Computed values

Within r²SCAN+rVV10, orthorhombic CuLaBaSe3 (space group Pnma) is found to have a modulus of rigidity of 31 GPa and a Young modulus of 79 GPa. The (100) surface of rock-salt CaO (space group Fm-3m) was studied in DFT (r2SCAN), where its ΔE_ads(NH3) at a metal/metalloid cation site equals -0.48 eV. monoclinic IrY2O6 (space group P21/c) was studied in DFT (r2SCAN), where its largest site-resolved magnetic moment equals 1.13 μB, its magnetization equals 0.00 T and its energy change from FM to the most stable non-FM ordering equals -30 meV per magnetic atom. The (010) surface of Cu3Mo2O9 (space group P-1) was studied in DFT (r2SCAN), where its surface energy equals 0.47 J m⁻². Within hybrid DFT (HSE06), Ruddlesden–Popper Sn2Sr3O7 (space group Cmc21) is found to have a calculated bandgap energy of 4.12 eV. Within DFT (r2SCAN), the (11-20) hexagonal AlCu5 surface (space group P-62m) is found to have a surface energy of 1.58 J m⁻². orthorhombic Al3Zr2 (space group Fdd2) was studied in DFT (r2SCAN), where its calculated bandgap energy equals 0.00 eV. Within DFT (r2SCAN), tetragonal TlPd5Si (space group P4/mmm) is found to have a density ρ of 11.34 g/cm3, an E_compound − E_competing phases of -5 meV per atom, a crystal binding energy relative to isolated atoms of 4.36 eV atom⁻¹ and a DOS at the Fermi level of 0.34 per eV per atom. Within DFT (r2SCAN), the (001) surface of CaPtO3 (space group Cmcm) is found to have a surface energy of 1.74 J m⁻². Within DFT (PBEsol), interstitial H in Sr7Nb6O21 (space group R-3) is found to have an E_bind (single H interstitial) of -0.45 eV, a relaxation volume of one H interstitial of -0.6 Å^3 and a change in the cell's net magnetic moment due to a single hydrogen interstitial of 0.00 μB. Within hybrid DFT (HSE06), MnPt2Se6 (space group C2/m) is found to have a calculated bandgap energy of 0.00 eV. Within DFT (r2SCAN), the (102) surface of TaNi3 (space group Pmmn) (no spin) is found to have a workfunction of 4.75 eV. Within r²SCAN+rVV10, orthorhombic MnPaSi2 (space group Cmcm) is found to have a modulus of rigidity of 74 GPa and a Young modulus of 185 GPa. Within r²SCAN+rVV10, tetragonal Ba5OS4 (space group I4) is found to have a bulk modulus B0 of 45 GPa. rock-salt ScN (space group Fm-3m) was studied in GW (G0W0 from r²SCAN), where its calculated bandgap energy equals 1.09 eV. Experimentally, it has a band gap of 1.2 eV (rock salt, ARPES). Within DFT (r2SCAN), the (21-30) hexagonal Cu3Ac surface (space group P63/mmc) is found to have a workfunction of 3.12 eV.